BiAsSb<sub>2</sub>S<sub>6</sub> (Cm, #8) | DFT-LDA (remark: doubtful: it relaxed to a cell whose proportions differ from the given one's by over 8%) | V/N 22.4 Å^3/atom
Si5GeN8 (Pm), O substituting for N (site 5 of 8), 1 in 16 | r2SCAN meta-GGA | substitution energy 1.33 eV
(110)-oriented zinc blende cadmium(II) oxide surface, 9.0 Å thin film | DFT (PBEsol) | specific surface energy 0.81 J m-2 [lab value: CdO (Fm-3m): mean surface energy = 0.5 J/m² (rough surface enthalpy from heat of dissolution of powder, heat of solution calorimetry)]
Fe<sub>2</sub>CoNi (Pmmm, #47) | DFT (PBEsol) | K<sub>0</sub> 188 GPa
CrAsBr (R3m) | DFT (PBEsol) | K<sub>0</sub> 39 GPa
Y2Sc3N5, (100) film, about 10 Å thick ({211} on the underlying cubic axes) | DFT (PBEsol) | EA 2.81 eV
L12 TiZn3 (Pm-3m) | PET-OMAD-S (machine-learned potential) | V/N 14.3 Å^3/atom [lab value: volume = 15.20 Å³/atom (diffraction)]
Ba<sub>2</sub>TiNbO<sub>6</sub> (Cmmm, #65), phosphorus dopant on an oxygen site (next to 2 Ti), on 1 of 18 sublattice sites | SevenNet-0 (machine-learned potential) | substitution energy 5.55 eV
(100)-oriented SnPbGe<sub>2</sub> surface (Pmn2<sub>1</sub>, #31), 6.6 Å thin film | DFT (PBEsol) | computed energy band gap 0.00 eV
rock-salt InN (Fm-3m), (001) surface, 11.8 Å film | DFT (PBE) | work function Φ 4.27 eV
dicesium trisulfide (Cs<sub>2</sub>S<sub>3</sub>) (Cmc2<sub>1</sub>, #36), arsenic dopant on a sulfur site (7-fold site), As doping level: 16.7% | TASK | computed HOMO-LUMO energy gap ΔE<sub>HL</sub> 1.010 eV
(100)-oriented ThCr2Si2-type Ba-122 surface, 5.9 Å thin film | DFT (PBE) (remark: doubtful) | specific surface energy 1.25 J m-2
Pb2SSe (R-3m) | DFT (PBE) | computed energy band gap 0.29 eV [lab value: PbS0.5Se0.5 (alloy, Fm-3m): band gap = 0.33 eV (300 K)]
Pd2Pt2GeSi3 (Pm) | PET-OMat-S (machine-learned potential) | G<sub>H</sub> 59.50 GPa | Young's modulus (Voigt–Reuss–Hill average) 157.6 GPa | highest zone-center phonon frequency of the computed cell 366.8 1/cm | Pt<sub>4</sub>GeSi<sub>3</sub>–Pd<sub>4</sub>GeSi<sub>3</sub> mixing energy (Pm endmembers as reference) -7.015 meV atom⁻¹
InTe, sheet | HSE03 | EA 3.95 eV
ZrTiN2 (R-3m) | DFT (PBEsol) | V/N 10.6 Å^3/atom
ordered Zr<sub>0.5</sub>Ti<sub>0.5</sub>SSe (P-3m1, #164) | PBE+D3(BJ) (remark: doubtful) | N(E) within ~0.4 eV of E<sub>F</sub> 0.273 states/eV per atom
(10-10)-oriented NiCuSb<sub>2</sub> surface (P-3m1, #164), 3.5 Å thin film | r2SCAN meta-GGA | mean nearest-neighbour (NN) spacing 2.533 angstrom | film thickness t from the outermost nuclear positions 1.953 angstrom | min. internuclear distance 2.526 angstrom
MnFeV2O7 (C2) | DFT (PBE) | computed largest energy gap near the Fermi level 0.259 eV | computed HOMO-LUMO energy gap ΔE<sub>HL</sub> 0.100 eV
niobium mononitride (NbN), (11-20)-oriented slab, ≈8-Å-thick layer | DFT (PBE) | N(E) within ~0.2 eV of E<sub>F</sub> 0.524 states/eV per atom
PdNiGe2 (Pmn21), (100) surface, 3.5 Å film | DFT (PBEsol) | work function Φ 4.87 eV
BaRh2AsP (I4mm) | DFT (PBEsol) | N(E) within ~0.4 eV of E<sub>F</sub> 0.595 states/eV per atom
Fe<sub>3</sub>NiB<sub>2</sub> (Fmm2, #42) | PET-OMat-S (machine-learned potential) | lowest Γ-point phonon frequency excluding acoustic modes (imaginary reported as negative) 91.65 1/cm
cadmium tetraphosphide (CdP<sub>4</sub>) (P2<sub>1</sub>/c, #14), (010) slab, 7.7 Å thin film | PET-OMat-S+D3(BJ) (machine-learned potential) (remark: doubtful: the cells may differ in a second way, such as a distortion that only some of them made, so their differences needn't come from the stated change) | specific surface energy 0.99 J m-2